GePtF6 (R-3m) by PBEsol -> mean electron mass 1.08 electron masses
GaAlNAs (P3m1) by PBEsol -> density of states within about 0.4 eV of the Fermi level 0.109 states/eV per atom
HgGa2S4 (Aem2) by PET-MAD-S 1.6+D3(BJ) (machine-learned potential) -> bulk modulus 44 GPa [lab value: HgGa2S4 (defect chalcopyrite, I-4): bulk modulus = 48.1 GPa (powder, high-pressure experiment)]
monoclinic In$_{6}$Ga$_{2}$Se$_{5}$S$_{3}$ (Pm) by PET-OMat-S+D3(BJ) (machine-learned potential) -> volume 27.1 Å³ per atom
monoclinic Ti$_{3}$VO$_{8}$ (Cm) by MACE-MPA-0 (machine-learned potential) -> volume 11.7 Å³ per atom
GaS, sheet, +0.5% uniaxial strain in its plane, at right angles to a shortest lattice vector by PBE (remark: without LO-TO splitting) -> top optical phonon 356 cm⁻¹
HfTiV2Si4 (Pm) by PBEsol -> density of states within about 0.2 eV of the Fermi level 0.634 states/eV per atom
monoclinic MgCdZnO$_{3}$ (Cm), Cm ordering, 50% unlike pairs by LDA+U -> calculated band gap 0.83 eV
orthorhombic In$_{3}$P$_{2}$As (Pmm2) by GFN1-xTB (tight binding) -> volume 27.0 Å³ per atom
monoclinic PtNiSi$_{2}$ (P2$_{1}$), +3% (001) biaxial strain, out-of-plane dimension fixed by PBEsol -> density of states within about 0.4 eV of the Fermi level 0.305 states/eV per atom, mean in-plane stress, positive in tension 10.84 GPa
CuTe2I (P21/c), +2.25% shear strain between [001] and [010] by r2SCAN+D3(BJ) -> hole mass (harmonic mean over directions) 0.793 m_e, energy relative to the unstrained cell 0.669 meV/atom, shear stress 0.303 GPa
VSe (Cmcm), at 4 GPa by PBEsol -> longest distance from V to its first shell of neighbours 2.534 Å, change in volume -4.141 %
tetragonal HoCoCd$_{2}$Ga$_{3}$ (P$\bar{4}$m2) by PBE -> lattice constant a 4.364 Å, lattice constant c 7.176 Å, density 7.994 g/cm³, mean distance to the nearest neighbour 2.716 Å, shortest distance from Cd to its first shell of neighbours 2.615 Å, longest distance from Cd to its first shell of neighbours 3.088 Å
trigonal InGa$_{2}$Al$_{3}$N$_{6}$ (P3m1) by LDA (remark: doubtful: it includes the strain energy of another functional's geometry) -> energy of formation -1.06 eV per atom
SnSSe (P63mc), at 1 GPa by rev-vdW-DF2 -> density of states within about 0.2 eV of the Fermi level 0.402 states/eV per atom
tetragonal Tl$_{2}$In$_{2}$IClBr$_{2}$ (P4mm), -3.6% [110] uniaxial strain, lateral dimensions fixed by PBE -> mean distance to the nearest neighbour 3.261 Å, shortest distance from Br to its first shell of neighbours 3.227 Å, longest distance from Br to its first shell of neighbours 4.343 Å
Ni4GeSi3 (Pm) by PBE -> volume 12.6 Å³ per atom
Sr2AuC (Cmcm) by PET-MAD-S 1.6 (machine-learned potential) (remark: doubtful: it relaxed to a cell whose proportions differ from the given one's by over 8%) -> energy of formation 0.14 eV per atom
SrCaFeNbO₆ (F4̄3m) by PBE -> largest spin moment on one atom 2.446 μB
Ba2TiSnO6 (P4/mmm), at 3 GPa by SevenNet-l3i5 (machine-learned potential) -> volume 13.6 Å³ per atom
monoclinic Pt$_{2}$S$_{2}$SeTe (Cm), -3% [010] uniaxial strain, lateral dimensions fixed by PBE+D3(BJ) -> mean distance to the nearest neighbour 2.463 Å, shortest distance from S to its first shell of neighbours 2.391 Å, longest distance from S to its first shell of neighbours 2.488 Å
tetragonal Na$_{5}$ClBr$_{4}$ (I4/mmm) by PBEsol+D3 -> energy of formation -1.92 eV per atom
W3ReSe8 (P-6m2), at 1.5 GPa by r²SCAN -> calculated band gap 0.00 eV
cubic perovskite PbSnO3 (Pm-3m) by PBE (remark: doubtful) -> hole mass (harmonic mean over directions) 1.485 m_e